With r2SCAN+D3(BJ), we obtain for a Bi(Ti) center in TaTiCN [R3m, rhombohedral] (1 in 13) a near-Fermi-level density of states (DOS, window half-width ≈ 0.4 eV) of 0.309 states/eV per atom.
Calculations on NiCoHfSi2(100) [I-4m2, tetragonal] (3.7 Å film) with DFT (PBEsol) (remark: doubtful: the cells may differ in a second way, such as a distortion that only some of them made, so their differences needn't come from the stated change) yield an electron work function of 4.47 eV.
Calculations on antimony tritelluride (Sb2Te3) [R-3m, rhombohedral] with revPBE+D3 (remark: doubtful: the gap is so narrow that the bands may be crossed or inverted) yield a calculated lowest direct bandgap of 0.048 eV.
Calculations on AgTeSe2 [I4/mmm] with DFT (PBE) (remark: doubtful: the cell and its end members may not have kept one structure) yield an E_mix (ref. AgTe3 and AgSe3, both Im-3m) of -19.45 meV/atom.
With DFT (PBEsol), we obtain for Sn substituting for Si (site 2 of 5) in Ti8Si7Ge [C2/m] (1 in 14) a unit-cell parameter a of 8.603 Å, a unit-cell edge length b of 7.242 Å, a cell parameter along the c axis of 7.580 Å, a mean dopant-site bond length (CN = 12) of 2.845 Å and a relative variation of the volume per atom of 2.969 %.
Calculations on fluorite-type cobalt disilicide(111) [Fm-3m, cubic] (15.5 Å film) with r2SCAN meta-GGA yield an electron work function of 5.25 eV. In experiments on CoSi2 (Fm-3m), the work function is 4.62 eV (polycrystal).
Calculations on Na4Ag4SeSTe2 [I4mm] with DFT (PBEsol) yield a heat of formation of -0.54 eV atom⁻¹.
With PBE+D3(BJ), we obtain for AlGa2N3(010) [Imm2, orthorhombic] (14.2 Å film) (remark: doubtful: it includes the strain energy of another functional's geometry) a surface energy σ of 2.30 J/m².
Calculations on the (100) surface of O'3-NaNiO2 [C2/m] (10.0 Å film) with r2SCAN meta-GGA yield a largest on-site spin moment of 0.855 μB.
With WC, we obtain for Cd2PCl(11-20) [R3m, rhombohedral] (10.8 Å film) an electron affinity χ of 4.10 eV.
Calculations on the (10-11) surface plane of indium metal (In) [R-3m, rhombohedral] (11.5 Å film) with RPBE yield an electron work function of 3.61 eV. As measured, In (I4/mmm) has a work function of 4.12 eV.
With HSE06 hybrid DFT, we obtain for N substituting for O (site 1 of 2) in Mg2ZnO3 [Immm] (1 in 15) a calculated largest energy gap near the Fermi level of 2.787 eV, a calculated ε(lowest unoccupied) − ε(highest occupied) of 1.368 eV, a total spin magnetic moment of the cell of 1 μB and a largest on-site spin moment of 0.448 μB.
Calculations on a freestanding sheet of tetradymite-type Sb2SeTe2 (2 layers) with PBE+D3(BJ) yield an electron affinity χ of 4.34 eV.
Calculations on Sn2SSe3 [C2/m, monoclinic] with PET-MAD-S 1.6+D3(BJ) (machine-learned potential) (remark: without LO-TO splitting) yield a highest-frequency Γ mode without LO–TO splitting of 303 cm^-1.
Calculations on CuNi2Co(110) [Pmm2, orthorhombic] (6.0 Å film) with DFT (PBEsol) yield a total magnetic moment per atom of 0.73 μB per atom.
With SCAN, we obtain for Zn2SeTe(11-20) [P3m1, trigonal] (10.3 Å film) (remark: doubtful: it includes the strain energy of another functional's geometry) a surface energy σ of 0.27 J/m².
Calculations on a slab model of the (111) surface of FeNi3 (about 8 Å thick, with Co for the outermost Ni) with DFT (PBEsol) yield a near-Fermi-level density of states (DOS, window half-width ≈ 0.2 eV) of 0.995 states/eV per atom and a largest on-site spin moment of 2.748 μB.
With DFT (PBEsol), we obtain for Sc2Se2Te(100) [I-4m2, tetragonal] (4.1 Å film) an electron affinity χ of 4.45 eV.
Calculations on the (010) surface of Ge5STe4 [Cm] (4.1 Å film) with DFT (PBE) yield a VBM depth below vacuum of 4.45 eV.
Calculations on Cs4RbF5 [C2/m] with DFT (PBE) yield a closest atom–atom distance of 2.936 Å.
Calculations on yttrium monoaluminate (YAlO3) [R-3c, rhombohedral] with DFT (PBEsol) yield a unit-cell parameter a of 5.256 Å, a cell parameter along the c axis of 12.60 Å, a density of 5.418 g/cm^3, a mean NN distance of 1.956 Å and a mean separation ⟨d⟩ between yttrium and its 3 closest neighbors of 2.229 Å. In the lab, YAlO3 (orthorhombic perovskite, Pnma) shows a density of 5.35 g/cm³.
Calculations on HfSiSn2O8 [Immm, orthorhombic] with SevenNet-0 (machine-learned potential) yield an arithmetic mean of the Voigt and Reuss shear moduli of 87.42 GPa, a Hill Young's modulus EH of 228.0 GPa, a maximum zone-centre phonon frequency ω_max of the modelled cell of 798.5 cm^-1, an E_mix (ref. HfSnO4 and SiSnO4, both Cmmm) of 32.26 meV/atom, a ν_VRH of 0.304 and a longitudinal wave velocity of the polycrystalline aggregate of 6.705 km/s.
With DFT (PBE), we obtain for the (001) surface of PdNiSi2 [P21] (9.3 Å film) a near-Fermi-level density of states (DOS, window half-width ≈ 0.2 eV) of 0.439 states/eV per atom.
Calculations on NiPdCoFe3(010) [Amm2, orthorhombic] (3.7 Å film) with r2SCAN+rVV10 (remark: doubtful: it includes the strain energy of another functional's geometry) yield a surface energy σ of 2.44 J/m².
Calculations on the (11-20) surface plane of zirconium monotelluride (ZrTe) [P-6m2, hexagonal] (7.6 Å film) with DFT (PBE) yield a VBM depth below vacuum of 3.80 eV.
With DFT (PBE), we obtain for the (0001) surface of Rh2O3 [R-3c] (9.3 Å film) a VBM depth below vacuum of 4.98 eV.
Calculations on tetragonal molybdenum digermanide with DFT (PBEsol) yield a near-Fermi-level density of states (DOS, window half-width ≈ 0.2 eV) of 0.233 states/eV per atom and an average band velocity magnitude at EF of 3.982 10⁵ m/s.
Calculations on the (001) surface of beta-RuP4 [P-1] (11.7 Å film) with DFT-LDA yield a VBM depth below vacuum of 5.17 eV.
With optB88-vdW, we obtain for pyrite-type palladium diantimonide a near-Fermi-level density of states (DOS, window half-width ≈ 0.4 eV) of 0.335 states/eV per atom.
Calculations on ZnCd2MgTe4 [I-4, tetragonal] with DFT (PBEsol) yield a stiffness matrix element C13 of 35.90 GPa, a stiffness matrix element C33 of 55.41 GPa, a stiffness matrix element C44 of 20.94 GPa and a ν_VRH of 0.338.
Calculations on a N(i)^{0} center in Sn6CuAu5 [R-3, rhombohedral] (24-atom cell) with r2SCAN+SOC yield a near-Fermi-level density of states (DOS, window half-width ≈ 0.4 eV) of 0.344 states/eV per atom.
Calculations on a sheet of As2Se3 with HSEsol yield an electron affinity χ of 3.55 eV.